Computed values

DFT-LDA predicts that AgZr4InC2 (No. 187) has a volume of 17.0 Å^3/atom.
rigid-ion Morse (force field) predicts that Sr3GeO5 (P-43m) (at 15 GPa) has a volume of 15.0 Å^3/atom.
r2SCAN+D3(BJ) predicts that HfGe5N8 (No. 82) has a volume of 11.9 Å^3/atom.
r²SCAN gives SnSiO4 (P2/c) a volume of 9.6 Å^3/atom.
PET-OMat-S (machine-learned potential) predicts that Y2Zn2Te (No. 187) has a volume of 24.6 Å^3/atom.
r²SCAN predicts that NaCu2AsTe4 (No. 121) has a volume of 29.6 Å^3/atom.
revTPSS predicts that ScZrZn2 (No. 225) has a volume of 17.6 Å^3/atom.
optB88-vdW predicts that Sb2Se2Te (No. 160) has a volume of 30.4 Å^3/atom. Measurements on it find a volume of 28.79 Å³/atom (diffraction).
r2SCAN+rVV10 gives Rb4NbO4 (C2/m) a volume of 22.3 Å^3/atom.
GGA-PBEsol gives Ti3InN (No. 65) a volume of 14.9 Å^3/atom.
r²SCAN predicts that AgCuAl2Te4 (No. 82) (+2% isotropic strain within the (100) plane) has a volume of 29.5 Å^3/atom.
PET-OMat-S+D3(BJ) (machine-learned potential) gives CdO (No. 160) (uniaxial strain ∥ [0001]: +2%) a volume of 16.8 Å^3/atom. Measurements on unstrained CdO (Fm-3m) find a volume of 12.95 Å³/atom (diffraction).
GGA-PBEsol predicts that FePd2Cu (Fmmm) has a volume of 13.2 Å^3/atom.
r2SCAN+SOC predicts that FrBaF3 (No. 161) has a volume of 25.3 Å^3/atom.
r2SCAN+SOC gives LaPdAl (No. 187) a volume of 23.7 Å^3/atom.
r2SCAN+rVV10 gives HfTiO (No. 156) a volume of 13.6 Å^3/atom.
HSE gives hexagonal close-packed Ru (uniaxial strain ∥ [0001]: -1.5%) a volume of 13.1 Å^3/atom. In the lab, unstrained Ru (P63/mmc) shows a volume of 13.57 Å³/atom (diffraction).
PET-OMAD-S (machine-learned potential) gives ordered ZnSe0.125Te0.875 (No. 156) (-1% isotropic strain within the (10-10) plane) a volume of 27.0 Å^3/atom.
GGA-PBEsol predicts that MnPt2Ni2 (No. 12) has a volume of 12.9 Å^3/atom.
r²SCAN predicts that TaNbWCu (No. 99) has a volume of 15.9 Å^3/atom.
sX-LDA predicts that wurtzite MgTe (P63mc) (at 2 GPa) has a volume of 30.3 Å^3/atom. Experimentally, MgTe (P63mc) at ambient pressure has a volume of 33.00 Å³/atom (diffraction).
r2SCANh gives Mg3BN3 (P63/mmc) (-0.75% biaxial strain in the (0001) plane) a volume of 12.2 Å^3/atom. When unstrained Mg3BN3 (P63/mmc) is measured, the volume is 12.46 Å³/atom (diffraction).
GGA-PBEsol predicts that ordered BeZn0.5Cd0.5S2 (No. 6) has a volume of 17.6 Å^3/atom.
GGA-PBEsol predicts that HfZrTa2Ge2 (I4mm) (+0.5% uniaxial strain along [110]) has a volume of 18.1 Å^3/atom.